Simulation summary

dipotassium diselenide (space group P-62m) | HSE06 hybrid DFT | calculated minimum direct band gap 2.23 eV | calculated band-gap energy (incl. SOC) 1.53 eV
double perovskite barium neodymium niobate | HSE06 hybrid DFT (remark: 4f levels left out) | calculated minimum direct band gap 4.59 eV
RaV2O6 (space group Pnma) | HSE06 hybrid DFT | calculated minimum direct band gap 4.40 eV
ErBiO3 (space group Ibca) | HSE06 hybrid DFT (remark: 4f levels left out) | calculated minimum direct band gap 3.25 eV | calculated band-gap energy (incl. SOC) 2.97 eV
KTa(PO4)2 (space group C2/m) | HSE06 hybrid DFT | calculated minimum direct band gap 5.10 eV
NaZn2InTe4 (space group I-42m) | HSE06+D3 | calculated minimum direct band gap 2.07 eV | calculated band-gap energy (incl. SOC) 1.76 eV | ρ 5.15 g/cm³ | energy above the convex hull of competing phases 75 meV/atom
disodium tin trioxide (space group Cmcm), no spin | r2SCAN+rVV10 | calculated minimum direct band gap 2.64 eV; vs experimental value: Na2SnO3 (C2/c): band gap 4.2 eV (powder, diffuse reflectance at room temperature)
Sc2TeS2 (space group Immm) | HSE06 hybrid DFT | calculated minimum direct band gap 2.11 eV | calculated band-gap energy (incl. SOC) 1.47 eV